First-principles data

| crystal | symmetry | case | functional | calculated band gap [eV] | lab value |
|---|---|---|---|---|---|
| rock-salt BaSe | Fm-3m | at 4 GPa | B3PW91 | 3.02 | BaSe (Fm-3m) at ambient pressure: band gap = 3.7 eV |
| zinc blende GaP | - | at 2 GPa | GW (G0W0@PBEsol) | 2.02 | GaP (F-43m): band gap = 2.25 eV (p-type) |
| SnS | Fm3̄m | on the lattice of PbS | rSCAN | 0.00 | unstrained SnS (orthorhombic, Pnma): band gap = 1.08 eV |
| Bi₂O₂Se | I4/mmm | +1.5% biaxial strain in the (001) plane | HSE06@PBE | 0.99 | - |
| ZnGeN₂ | R3̄m | - | DFT (PBEsol) | 0.76 | ZnGeN2 (Pna21): band gap = 3.4 eV (vapor-liquid-solid grown, photoluminescence) |
| wurtzite ZnS | P6₃mc | -1% uniaxial strain along [0001] | HSE06@PBE | 3.53 | unstrained ZnS (2H, P63mc): band gap = 3.91 eV (2 K, gap at Gamma) |
| TiSiC₂ | P4̄m2 | on the lattice of GeSiC2 | AM05 | 0.48 | - |
| Nb₂BAs | P6₃/mmc | on the lattice of Nb2CAs | DFT (PBEsol) | 0.00 | - |
| In | I4/mmm | +4.5% shear strain between [001] and [100] | DFT (r2SCAN) | 0.00 | unstrained In (I4/mmm): band gap = 0 eV (a metal, no gap) |
| cubic GaAs | - | -3% biaxial strain in the (001) plane, other dimensions held | GW (G0W0@PBE) | 1.52 | unstrained GaAs (F-43m): band gap = 1.42 eV (298 K, direct) |
| hexagonal La2O2S | P-3m1 | +3% biaxial strain in the (0001) plane | DFT (PBEsol) | 3.01 | - |
| rock salt MgS | - | - | GW (G0W0@PBE) | 4.16 | - |
| zinc blende GaSb | F4̄3m | at 4 GPa | B3PW91 | 1.52 | GaSb (zincblende, F-43m) at ambient pressure: band gap = 0.81 eV (4 K) |
| ordered In₀.₅Ga₀.₅P | P3m1 | +3.6% uniaxial strain along [0001], other dimensions held | GW (G0W0@PBE) | 1.09 | unstrained In0.5Ga0.5P (alloy, F-43m): band gap = 1.9 eV (298 K, direct, random alloy (disordered Ga/In)) |
| half-Heusler TiNiSi | - | at 15 GPa | hybrid DFT (HSE06) | 1.16 | - |
| fluorite-type SrCl₂ | - | at 1 GPa | GW (G0W0@LDA) | 7.79 | SrCl2 (Fm-3m) at ambient pressure: band gap = 7.5 eV (Cl K and L2) |